Simulation summary

[PET-OMAD-S (machine-learned potential)] Ta5NbC6 (space group No. 12) (remark: without LO-TO splitting): highest zone-center phonon frequency = 696 cm-1
[rev-vdW-DF2] thallous fluoride-I (space group No. 129): lattice constant a = 3.748 Å, lattice constant c = 6.124 Å, density = 8.624 g/cm³, mean distance to the nearest neighbour = 2.472 Å, mean spacing of the layers = 6.124 Å; vs measured: a = 3.783, c = 6.123 Å (diffraction); TlF (α): density 8.36 g/cm³